Computed values

compound, symmetry, system, functional, remark, result, measured
cesium gallium phosphide (Cs3GaP2), C2/c, -, PBE, -, density 3.118 g/cm³; mean distance to the nearest neighbour 2.890 Å; lattice constant a 13.49 Å; lattice constant b 9.791 Å; lattice constant c 8.848 Å; β of the conventional cell 104.9 °, -
SrHfO3, Imma, -3% biaxial strain in the (001) plane, WC, -, volume 13 Å³/atom, -
Pb2RuSnO6, I4/m, -, RPBE, -, magnetic moment 0.2 μB/atom, -
Mn2NCl, P3m1, spins ferromagnetic, PBEsol, -, magnetic moment 0.7 μB/atom, -
FeSbS2Te2, P-6m2, -, rev-vdW-DF2, -, density 6.175 g/cm³; mean distance to the nearest neighbour 2.782 Å; lattice constant a 3.265 Å; lattice constant c 14.47 Å; mean distance from the Sb site to its 6 nearest neighbours 3.265 Å, -
SrCaSTe, R3m, uniaxially strained by +2% along [0001], MACE-MPA-0 (machine-learned potential), -, volume 30 Å³/atom, -
Fe-Co-Ni compound FeCoNi2, Pmma, "(001) plane strained biaxially by +1.6%, remaining dimensions unchanged", PBE, -, theoretical band gap 0.0 eV, -
Li2HfTa, Pmm2, -, PBEsol, -, volume 18 Å³/atom, -
calcium strontium ruthenium oxide (CaSrRu2O6), Fm-3m, -, PBEsol, -, magnetic moment 0.3 μB/atom, -
MoSTe, R3m, +3% biaxial strain in the (0001) plane, LDA, -, theoretical band gap 0.2 eV, -
SrHfTe6, -, "sheet, +4% biaxial strain in its plane", PBE, -, density of states within about 0.2 eV of the Fermi level 0.484 states/eV per atom, -
Ga4As3P, P-43m, -, PBE+D2, -, theoretical smallest direct gap 0.924 eV, "Ga4As3P (alloy, F-43m): band gap 1.72 eV (film, photoluminescence)"
Au7Zn, P2/m, +1.5% uniaxial strain along [010], PW91, -, density of states within about 0.2 eV of the Fermi level 0.294 states/eV per atom, -
zinc ruthenium arsenide (ZnRuAs2), R3m, -, MACE-MPA-0 (machine-learned potential), -, shear modulus (Hill average) 7.16 GPa; Young's modulus (Hill average) 20.70 GPa; elastic constant C11 65.40 GPa; elastic constant C12 53.01 GPa; elastic constant C13 65.69 GPa; elastic constant C33 119.2 GPa, -
Cd3S2Te, P3m1, -, Stillinger-Weber (force field), without LO-TO splitting, highest zone-center phonon 362 cm-1, -
CaCo3VO8, R-3m, -, PBE+U, -, formation energy -1.9 eV/atom, -